Computed values

Na2HgGeO4 (space group Pmm2) (at 3 GPa) was studied in SevenNet-0+D3(BJ) (machine-learned potential), where its volume equals 11.7 Å³ per atom.
Experimentally, unstrained SiO2 (P3221) has a volume of 12.56 Å³/atom (298 K, diffraction). silicon(IV) oxide (SiO2) (space group I4/mmm, #139) (uniaxially strained by -1% along [100]) was studied in r²SCAN, where its volume equals 17.4 Å³ per atom.